Simulation summary

CuZn₂V₂O₈ [P1̄] was studied in r²SCAN+U+rVV10, where its net magnetic moment μ equals 0.00 μB/atom.

SnGeO₄ [Cmmm] was studied in r²SCANh, where its V/N equals 10.6 Å³/atom.

Within the RPA on formation and cohesion (on r²SCAN's orbitals), ordered chalcopyrite zinc tin phosphide is found to have a RPA cohesive energy of 3.06 eV atom⁻¹.

Within r²SCAN+rVV10, V₃Se₄ [C2/m] is found to have an E_form of -1.05 eV atom⁻¹.

ScMnGe₂ [Pbam] was studied in r²SCAN, where its V/N equals 16.7 Å³/atom.

Within r²SCAN+U, V5O9 [P1] is found to have a V/N of 10.1 Å³/atom. Measurements on V5O9 (P-1) find a volume of 10.00 Å³/atom (diffraction).

NaMg₄As₃ [R3̄m] was studied in r²SCAN, where its bulk elastic modulus equals 41 GPa.

Ho₃Fe₄Ge₄ [Immm] (double counting: fixed, kelvin: 600) was studied in r²SCAN+DMFT at 600 K with a fixed double counting, paramagnetic (remark: 4f levels left out; 4f moments left out), where its calculated paramagnetic-phase band gap from dynamical mean-field theory equals 0.0 eV and its largest long-lived local moment of the paramagnet along a single axis from dynamical mean-field theory equals 1.43 μ_B.

Within r²SCAN, Ca₂Zr₃O₈ [C2/m] is found to have a V/N of 14.3 Å³/atom.

Within r²SCAN+rVV10, Te17Se12 [P1] is found to have a bulk elastic modulus of 12 GPa.

Zr₅Mn [Cmmm] was studied in r²SCAN, where its E_form equals 0.07 eV atom⁻¹.

Within r²SCAN+rVV10, the (0 1 0) surface plane of wurtzite-derived cadmium germanium nitride is found to have a γ_surf of 1.85 J/m^2.

Within r²SCAN, B2 ScRu is found to have a bulk elastic modulus of 152 GPa.

Within r²SCAN+rVV10, cadmium diphosphide [I4₁22] is found to have a V/N of 22.0 Å³/atom. Experimentally, CdP2 (Pna21) has a volume of 23.07 Å³/atom (diffraction).

iodic acid [P2₁2₁2₁] was studied in r²SCAN+rVV10, where its G-modulus equals 21 GPa and its Young's modulus E equals 51 GPa.

Cd4SeS3 [Pmn21] was studied in r²SCAN+rVV10, where its E_form equals -0.77 eV atom⁻¹.

calcium azide [Fddd] was studied in HSE06, where its calculated minimum direct energy gap equals 4.77 eV.

bismuth monosulfide [P3̄m1] was studied in r²SCAN+rVV10, where its calculated energy band gap equals 0.00 eV.

Zr₂Ni₂Sn [P4/mbm] was studied in r²SCAN, where its net magnetic moment μ equals 0.00 μB/atom.

Within r²SCAN, the (1 0 1̄) surface plane of SrLaMgRuO₆ [Pc] is found to have a γ_surf of 1.51 J/m^2.

KBC₂NH₉ [P2₁/c] was studied in GW (G0W0 from r²SCAN), where its calculated energy band gap equals 6.81 eV.

SiAsS [P1̄] was studied in r²SCAN+rVV10, where its V/N equals 23.2 Å³/atom.

Within r²SCAN+U, Ca3CoNb2O9 [P21/c] is found to have a calculated energy band gap of 2.91 eV.

NbFe₆Ge₆ [P6/mmm] was studied in r²SCAN, where its max. atomic moment equals 2.50 μ_B, its saturation magnetisation μ_0M_s equals 0.00 T, its absolute DOS spin polarization at EF equals 0.00 % and its min(E_non-FM) − EFM equals -30 meV per magnetic atom. When NbFe6Ge6 (P6/mmm) is measured, the ordered moment is 2.05 μB (for Fe, 2 K, powder neutron diffraction).

Th3Ni2B2C3 [I4/mmm] was studied in r²SCAN, where its G-modulus equals 84 GPa and its Young's modulus E equals 217 GPa.

Sr2Se3 [P-1] was studied in diffusion Monte Carlo on cohesion (with LDA's fixed nodes), where its DMC cohesive energy equals 4.03 eV atom⁻¹.

Ti10Sn3Sb3 [P-62m] was studied in r²SCAN, where its theoretical density equals 6.59 g/cm3, its ΔE vs. competing phases equals 18 meV atom⁻¹, its E_coh per atom equals 4.49 eV atom⁻¹ and its electronic DOS g(EF) equals 0.53 per eV per atom.

Within r²SCAN+rVV10, the (1 1 0) surface plane of MnSn₄ [I4/mmm] is found to have a WF of 3.98 eV.

CuInSeS [I2₁2₁2₁] was studied in HSE06, where its net magnetic moment μ equals 0.00 μB/atom.

Within r²SCAN with independent particles and HSE06's gap, at 589 nm, tribarium silicate [I4/mcm] (gap: HSE06, wavelength: 589, thickness: 500) is found to have a sub-direct-gap refractive index n(589 nm) of 1.87 and a refractive-index anisotropy Δn at 589 nm (when below the direct energy gap) of 0.009.

Ba₃Y₄O₉ [R3̄m] was studied in r²SCAN+rVV10, where its theoretical density equals 5.55 g/cm3 and its E_coh per atom equals 6.60 eV atom⁻¹.

Within HSE06, Cu2Al2Te3S [C2] is found to have a calculated energy band gap of 2.06 eV.